Simulation summary

With DFT-PBEsol, we obtain for BaSrZr2O6 (space group Fm-3m) a density of 5.811 g/cm³, a mean distance to the nearest neighbour of 2.252 Å, a lattice constant a of 8.317 Å and a mean distance from the Zr site to its 6 nearest neighbours of 2.079 Å. Calculations on BaSrNb2O6 (space group P4/mmm) with DFT-PBE yield a density of 6.126 g/cm³, a mean distance to the nearest neighbour of 2.206 Å, a lattice constant a of 4.096 Å, a lattice constant c of 8.189 Å and a mean distance from the Nb site to its 6 nearest neighbours of 2.048 Å. With DFT-PBEsol, we obtain for TaP (space group P-6m2) a density of 11.36 g/cm³, a mean distance to the nearest neighbour of 2.519 Å, a lattice constant a of 3.283 Å, a lattice constant c of 3.319 Å and a mean distance from the P site to its 6 nearest neighbours of 2.519 Å. In the lab, TaP (tetragonal, I41md) shows a density of 11.15 g/cm³ (theoretical density). With DFT-PBEsol, we obtain for Sc2GeSiO7 (space group Cm) a density of 3.824 g/cm³, a mean distance to the nearest neighbour of 1.753 Å, a lattice constant b of 8.613 Å, a lattice constant c of 4.823 Å, a β of the conventional cell of 102.4 ° and a mean distance from the Sc site to its 6 nearest neighbours of 2.120 Å. Calculations on NbBPb2 (space group R3m) with DFT-PBEsol yield a density of 10.38 g/cm³, a mean distance to the nearest neighbour of 2.566 Å, a lattice constant a of 3.348 Å, a lattice constant c of 25.61 Å and a mean distance from the Pb site to its first shell of neighbours of 3.288 Å. Calculations on Zr2CSe MAX phase (space group P63/mmc) with DFT-r2SCAN yield a density of 6.873 g/cm³, a mean distance to the nearest neighbour of 2.456 Å, a lattice constant a of 3.482 Å, a lattice constant c of 12.59 Å and a mean distance from the Se site to its 6 nearest neighbours of 2.797 Å. When it is measured, a = 3.462, c = 12.518 Å (211 MAX phase, hexagonal, powder, XRD Rietveld refinement). With DFT-PBEsol, we obtain for Na2PbSn (space group P6_3/mmc) a density of 5.126 g/cm³, a mean distance to the nearest neighbour of 3.149 Å, a lattice constant a of 5.362 Å, a lattice constant c of 9.677 Å and a mean distance from the Pb site to its 3 nearest neighbours of 3.096 Å. Calculations on Ga3AlN4 (space group R3m) with DFT-PBEsol yield a density of 5.442 g/cm³, a mean distance to the nearest neighbour of 1.924 Å, a lattice constant a of 3.159 Å, a lattice constant c of 30.95 Å and a mean distance from the N site to its 4 nearest neighbours of 1.935 Å. Calculations on CaNi5 (space group P6/mmm) with DFT-PBE yield a density of 6.669 g/cm³, a mean distance to the nearest neighbour of 2.500 Å, a lattice constant a of 4.935 Å, a lattice constant c of 3.938 Å and a mean distance from the Ni site to its first shell of neighbours of 2.443 Å. In experiments on it, the density is 6.61 g/cm³ (CaCu5 type, calculated from lattice parameters) and a = 4.952, c = 3.937 Å (powder, before hydrogen activation, X-ray diffraction). With DFT-PBE, we obtain for SrHfO3 (space group Cmcm) a density of 7.504 g/cm³, a mean distance to the nearest neighbour of 2.195 Å, a lattice constant a of 8.179 Å, a lattice constant b of 8.266 Å, a lattice constant c of 8.225 Å and a shortest distance from Hf to another atom of 2.085 Å. In the lab, SrHfO3 (perovskite) shows a density of 7.74 g/cm³ (from unit-cell volume). Calculations on LaLuTi2O6 (space group I-42m) with DFT-r2SCAN yield a density of 7.200 g/cm³, a mean distance to the nearest neighbour of 2.073 Å, a lattice constant a of 5.434 Å, a lattice constant c of 7.899 Å and a mean distance from the Ti site to its 6 nearest neighbours of 1.991 Å. With DFT-PBEsol, we obtain for TiSiO4 (space group F-43m) a density of 1.880 g/cm³, a mean distance to the nearest neighbour of 1.655 Å, a lattice constant a of 7.908 Å and a mean distance from the Ti site to its 4 nearest neighbours of 1.797 Å. Calculations on cinnabar (HgS) (space group P3221) with DFT-r2SCAN yield a density of 7.602 g/cm³, a mean distance to the nearest neighbour of 2.380 Å and a lattice constant c of 9.647 Å. Experimentally, HgS (P3221) has a density of 8.1 g/cm³ (cinnabar) and a = 4.142, c = 9.489 Å (α (cinnabar)). Calculations on TlSe (space group Fm-3m) with DFT-r2SCAN yield a density of 8.652 g/cm³, a mean distance to the nearest neighbour of 3.007 Å, a lattice constant a of 6.014 Å and a shortest distance from Tl to another atom of 3.007 Å. In the lab, TlSe (tetragonal, I4/mcm) shows a density of 8.2 g/cm³. Calculations on GaB3N3Sb (space group Pmm2) (at 2 GPa) with rev-vdW-DF2 yield a density of 4.475 g/cm³, a mean distance to the nearest neighbour of 1.591 Å and a mean distance from the Sb site to its 3 nearest neighbours of 2.032 Å. Calculations on Pb2FeO3 (space group Immm) with DFT-PBE yield a density of 9.037 g/cm³, a mean distance to the nearest neighbour of 2.161 Å, a lattice constant a of 3.688 Å, a lattice constant b of 3.920 Å, a lattice constant c of 13.17 Å and a mean distance from the Fe site to its 4 nearest neighbours of 1.931 Å.